Calculations on the (100) surface of monoclinic Mo$_{5}$W (#10) (thickness t = 10.8 Å) with GGA-PBEsol yield a DOS within ~0.2 eV of E$_{F}$ of 0.616 states/eV per atom.
Calculations on the (001) surface of orthorhombic platinum silicide (thickness t = 8.9 Å) with GGA-PBEsol yield a surface energy γ of 1.73 J/m2.
With GGA-PBE, we obtain for TiNi4As2 (P42/mnm) a DOS within ~0.4 eV of E$_{F}$ of 0.813 states/eV per atom.
Calculations on the (110) surface of RuCoPtNi (P4mm) (7.4 Å film) with r²SCAN yield a DOS within ~0.2 eV of E$_{F}$ of 1.137 states/eV per atom, a spin polarisation of the electronic states near the Fermi level of -4.73 % and a largest atomic spin magnetic moment of 2.071 μ_B.
With r²SCAN, we obtain for the (100) surface of orthorhombic ruthenium diboride (RuB$_{2}$) (#59) (thickness t = 7.1 Å) a surface energy γ of 2.73 J/m2.
Calculations on the (100) surface of tetragonal Co$_{2}$LaGe$_{2}$ (#139) (thickness t = 8.0 Å) with r²SCAN+rVV10+SOC (remark: doubtful: it includes the strain energy of another functional's geometry) yield a surface energy γ of 1.68 J/m2.
Calculations on the (100) surface of orthorhombic NbTaCTe (#44) (thickness t = 8.0 Å) with vdW-DF-cx (remark: doubtful: it includes the strain energy of another functional's geometry) yield a surface energy γ of 1.36 J/m2.
With GGA-PBEsol, we obtain for trigonal Si$_{3}$Sn$_{2}$C (#150) (remark: doubtful) an ε(0) of 19.4.
Calculations on the (0001) surface of trigonal Mo$_{2}$Nb (#164) (thickness t = 11.2 Å) with SevenNet-0 (machine-learned potential) yield a surface energy γ of 3.13 J/m2.
With rVV10, we obtain for a sheet of ZnWO4 (C2/c) (1 layer) a cleaving energy of 0.43 J/m2.
Calculations on a 2D sheet of monoclinic Nb$_{2}$PdS$_{6}$ (#12) (2 layers thick) with PBE+D3(BJ) yield a workfunction of 5.62 eV.
With PBE+D3(BJ), we obtain for AlInBPAs2 (C2221) a harmonic mean of the directional hole effective masses of 0.179 m₀.
Calculations on a neutral native K interstitial in tetragonal Cu$_{4}$KS$_{3}$ (#123) (cell size N$_{atoms}$ = 32) with r²SCAN (remark: doubtful) yield a DOS within ~0.4 eV of E$_{F}$ of 0.336 states/eV per atom.
Calculations on the (010) surface of TlAlPAs (Pm) (6.2 Å film) with HSE06+D3(BJ) yield a calculated smallest direct gap of 1.488 eV.
With GGA-PBEsol, we obtain for the (110) surface of tetragonal AuHf$_{2}$ (#139) (thickness t = 4.5 Å) a surface energy γ of 2.02 J/m2.
With GGA-PBE, we obtain for the (100) surface of monoclinic MoTiGe$_{2}$Si$_{2}$ (#5) (thickness t = 8.4 Å) a workfunction of 4.35 eV.
With GGA-PBEsol, we obtain for P substituting for O in scheelite-type PbWO4 (I41/a) (1 in 16) a c of 12.21 Å, a d$_{avg}$ (doped site to nearest atom) of 2.288 Å and a volumetric strain based on volume per atom of 4.565 %.
With GGA-PBEsol, we obtain for the (010) surface of Zn2NCl (Pna21) (3.6 Å film) an average distance from each atom to its closest neighbor of 1.929 Å, a film thickness (nucleus to nucleus) of 2.257 Å and a shortest nearest-neighbor distance of 1.817 Å.
With HSE06@PBE, we obtain for the (11-20) surface of MgHgSeTe (R3m) (8.9 Å film) a calculated smallest direct gap of 2.152 eV.
With GGA-PBEsol, we obtain for cubic Co$_{3}$VN (#221) a DOS within ~0.4 eV of E$_{F}$ of 1.162 states/eV per atom, a spin polarisation of the electronic states near the Fermi level of 30.10 % and a largest atomic spin magnetic moment of 1.243 μ_B.
With PW91, we obtain for the (0001) surface of α-quartz SiO2 (P3221) (5.4 Å film) a calculated smallest direct gap of 3.807 eV. Experiment gives bulk SiO2 (P42/mnm) an optical gap of 8.75 eV (single crystal, 290 K, optical absorption threshold).
Calculations on the (11$\bar{2}$0) surface of alpha-germanium monotelluride (#160) (thickness t = 10.4 Å) with GGA-PBEsol yield an average distance from each atom to its closest neighbor of 2.722 Å, a film thickness (nucleus to nucleus) of 8.238 Å and a shortest nearest-neighbor distance of 2.631 Å.
Calculations on the (11$\bar{2}$0) surface of rhombohedral SnGe$_{3}$ (#160) (8.3 Å layer with hydrogen surface passivation) with LDA yield a calculated bandgap of 0.68 eV.
With GGA-PBE, we obtain for the (100) surface of PdP2 (C2/c) (11.8 Å film) a surface energy γ of 0.94 J/m2.